First-principles data

rigid-ion Morse (force field) predicts that monoclinic TiSi2O6 (C2, #5) has a volume of 14.4 Å³ per atom.
MACE-MPA-0 (machine-learned potential) predicts that trigonal Co2PtSi6 (P-3m1, #164) has a volume of 14.1 Å³ per atom.
vdW-DF-cx+U predicts that rhombohedral SrHfO3 (R3m, #160) (remark: doubtful) has a volume of 13.8 Å³ per atom.
PET-OMat-S (machine-learned potential) predicts that monoclinic Hg6Se3TeS2 (P2, #3) has a volume of 28.6 Å³ per atom.
PET-OMat-S (machine-learned potential) gives trigonal Ni4Ag5Sn3 (P3m1, #156) a volume of 16.4 Å³ per atom.
DFT (PBE) predicts that cubic Hf3ZrV2 (Fd-3m, #227) has a volume of 19.3 Å³ per atom.
DFT (PBE) predicts that rhombohedral CoNiSi4 (R-3m, #166) (uniaxial [0001] strain of +4.5%) has a volume of 13.3 Å³ per atom.
DFT (PBE) gives hexagonal AgIn (P-6m2, #187) ((11-20) plane strained biaxially by -1%) a volume of 21.3 Å³ per atom.
In the lab, K2AgI3 (Pnma) shows a volume of 38.52 Å³/atom (diffraction). MACE-MPA-0 (machine-learned potential) gives trigonal K2AgI3 (P-3m1, #164) a volume of 39.4 Å³ per atom.
PET-OMat-S (machine-learned potential) gives hexagonal HfRuN2 (P-6m2, #187) a volume of 11.0 Å³ per atom.
PBE+D3(BJ) predicts that orthorhombic HfZrSi2O8 (Pmm2, #25) has a volume of 11.0 Å³ per atom.
DFT (LDA) gives Ga2Pb (Fd-3m) a volume of 21.3 Å³ per atom.
SevenNet-0 (machine-learned potential) predicts that Ga3AlAs4 (P3m1) (+0.5% biaxial strain in the (0001) plane) has a volume of 23.9 Å³ per atom.
DFT (PBEsol) gives trigonal Zr3Si3N8 (P31c, #159) a volume of 13.5 Å³ per atom.
DFT (PBE) predicts that monoclinic Ti2SiN4 (Cc, #9) (remark: doubtful: it relaxed to a cell whose proportions differ from the given one's by over 8%) has a volume of 11.8 Å³ per atom.
DFT (PBEsol) predicts that tetragonal Ga4AlBi5 (I-4, #82) has a volume of 31.8 Å³ per atom.
DFT (r2SCAN) gives SrCaHf2O6 (I-42m) a volume of 13.3 Å³ per atom.
DFT (LDA) predicts that YScN2 (P4/mmm) has a volume of 12.5 Å³ per atom.
DFT (PBE) predicts that tetragonal Fe2NiNO (I4mm, #107) ((100) plane strained biaxially by -0.8%) has a volume of 10.1 Å³ per atom.
PET-MAD-S 1.6 (machine-learned potential) gives trigonal CsCu3S2 (P-3m1, #164) a volume of 27.0 Å³ per atom.
PET-MAD-S 1.6+D3(BJ) (machine-learned potential) gives trigonal CdZnSSe (P3m1, #156) a volume of 23.6 Å³ per atom.
PET-MAD-S 1.6 (machine-learned potential) predicts that cubic Na4Br3Cl (Pm-3m, #221) has a volume of 25.3 Å³ per atom.
DFT (PBE) gives Ba2TiRuO6 (Fm-3m) (started as I4/m) a volume of 13.1 Å³ per atom.
MEAM (force field) gives orthorhombic MnFeNi2 (Cmmm, #65) ((100) plane strained biaxially by +1.2%) a volume of 11.8 Å³ per atom.
PET-OMAD-S (machine-learned potential) gives monoclinic Pt3PdGe4 (Pm, #6) (uniaxial [010] strain of +2%) a volume of 16.1 Å³ per atom.
In experiments on HgAl2S4 (I-4), the volume is 22.07 Å³/atom (diffraction). DFT (PBE) gives HgAl2S4 (Fd-3m) a volume of 20.1 Å³ per atom.
DFT (PBEsol) predicts that orthorhombic Ta3CN2 (Amm2, #38) ((010) plane strained biaxially by +1.5%) has a volume of 11.7 Å³ per atom.
PET-OMat-S (machine-learned potential) predicts that trigonal Sc2AlGaN4 (P3m1, #156) (uniaxial [1-100] strain of -2.4%) has a volume of 12.8 Å³ per atom.
MACE-MPA-0 (machine-learned potential) predicts that MgAlGaO4 (Imma) has a volume of 10.2 Å³ per atom.
vdW-DF-cx predicts that tetragonal IrRh (P4/mmm, #123) ((001) plane strained biaxially by -1.5%) has a volume of 13.6 Å³ per atom.
DFT (PBEsol) gives trigonal Sc2YN3 (P-3m1, #164) ((0001) plane strained biaxially by -1%) a volume of 12.0 Å³ per atom.
PET-MAD-S 1.6 (machine-learned potential) gives In2SbAs (P-4m2) a volume of 31.6 Å³ per atom.